DFT results

Cs2PtCl4 (space group P4/mmm, no. 123)
functional: HSE06
computed least direct gap: 3.61 eV

MgSO4 (space group I41/amd, no. 141)
functional: an optimally tuned hybrid (PBE-based)
computed excess of the least direct gap over the band gap, by the optimally tuned hybrid: 0.00 eV
tuned share of exact exchange at short range: 36.5 %
spread of the Wannier function that it's tuned on: 1.61 Å²

C15 HfCo2
functional: r²SCAN
magnetic moment: 0.7 μB/atom

KBaBiSnTe5 (space group Cmc21, no. 36)
functional: r2SCAN+rVV10
computed band gap: 0.0 eV

wurtzite ZnTe (space group P63mc, no. 186)
functional: HSE06
computed band gap: 2.3 eV
lab value: ZnTe (P63mc): band gap 2.3 eV (nanostructure, micro-photoluminescence of single nanowires at room temperature)

Pb3Zn3WO6(PO4)2 (space group P321, no. 150)
functional: DD-r2SCANH with spin-orbit coupling
excess of the least direct gap over the band gap by DD-r2SCANH: 0.09 eV

As2PoTe2 (space group P21/c, no. 14)
functional: HSE06
computed least direct gap: 1.05 eV

spinel MgSc2S4
functional: r²SCAN
magnetic moment: 0.0 μB/atom